* Fr2SnI4, thin (100)-oriented layer, thickness t ≈ 9 Å (ordered-cell indices): DFT (PBEsol) E_vac − E_CBM 3.4 eV
* Ge2Si (P2/m): hybrid DFT (HSE06) closest contact distance among atoms other than hydrogen 2.357 Å
* TaAu4 (I4/mmm), Nb substituting for Ta, 1 in 5: DFT (r2SCAN) cell length a 2.927 Å, c-axis lattice parameter 20.41 Å, mean distance between the dopant and its 12 nearest neighbours 2.883 Å, per-atom volume change ΔV/V0 0.039 %
* ScFeGe (I4/mmm): DFT (PBEsol) min. optical phonon freq. at Γ (imag. as negative) 147.7 cm-1
* LiH3NI (P21), neutral H vacancy (VH) (site 3 of 3), 24-atom supercell, elemental reference states: r2SCAN+D3(BJ)-ATM E_form 2.6 eV
* Mg3Cd2HgTe6 (P3m1): DFT (r2SCAN) cell length a 4.612 Å, c-axis lattice parameter 22.51 Å
* NiBi4 (P4/nbm): DFT-LDA calculated energy gap 0.0 eV
* (001)-oriented Y2Ta2C3 surface (C2/m), 10.9 Å thick film: r2SCAN+D3(BJ) (remark: doubtful: it includes the strain energy of another functional's geometry) surface energy per unit area 2.2 J m-2
* scheelite lutetium orthovanadate, Er replacing vanadium (Er_V), 1 out of 8: DFT (PBEsol) calculated largest spacing between adjacent energy levels near the Fermi level 1.849 eV, calculated E_gap (HOMO-LUMO) 0.387 eV; vs experimental value: undoped LuVO4 (I41/amd): band gap 3.76 eV (optical absorption)
* (11-20)-oriented NaLi2LaP2 surface (P-3m1), 10.7 Å thick film: PET-OMat-S+D3(BJ) (machine-learned potential) surface energy per unit area 1.2 J m-2
* BiTaO4 (P-1), Rh substituting for Ta (site 1 of 2), 1 in 4: hybrid DFT (HSE06) calculated largest spacing between adjacent energy levels near the Fermi level 1.430 eV, calculated E_gap (HOMO-LUMO) 0.861 eV, total spin magnetic moment of the cell 2 μ_B, largest local magnetic moment (spin contribution) 0.763 μ_B; vs experimental value: undoped BiTaO4 (P-1): band gap 3.06 eV (powder, UV-vis diffuse reflectance)
* Ba2InO3Cl (P4/nmm), (100) surface, 8.4 Å film: DFT (r2SCAN) avg. NN distance rNN 2.394 Å, film thickness (nucleus to nucleus) 6.949 Å, smallest interatomic separation 2.055 Å
* thallium carbonate (Tl2CO3) (C2/m), (001) surface, 6.4 Å thick film: DFT (r2SCAN) E_vac − E_VBM 5.6 eV
* Nb14VSn (P4/mmm), neutral Nb vacancy (Vac_Nb) (site 1 of 5), 32-atom supercell, elemental reference states: r2SCAN+SOC E_form 2.4 eV
* (010)-oriented CoPt5 surface (Cmmm), 17.4 Å thick film: hybrid DFT (HSE06) magnetization M 0.6 μ_B/atom
* Na4Tl12TeBr15 (Imm2): SCAN+rVV10 calculated largest spacing between adjacent energy levels near the Fermi level 1.630 eV, calculated E_gap (HOMO-LUMO) 0.000 eV